hybrid DFT (HSE06) gives the W-Au compound WAu3 in #59 (uniaxially strained by +0.75% along [010]) a calculated energy gap of 0.0 eV. DFT (r2SCAN) predicts that Ti4HfC4P in #139 has a calculated energy gap of 0.0 eV. DFT (PBEsol) predicts that SrBaPCl in #160 has an electron effective mass of 0.46 m₀. As measured, unstrained VO2 (monoclinic M1, P21/c) has a band gap of 0.6 eV. hybrid DFT (HSE06) predicts that paramontroseite VO2 in Pnma (-1.6% biaxial strain in the (010) plane) (remark: doubtful) has a calculated energy gap of 0.8 eV.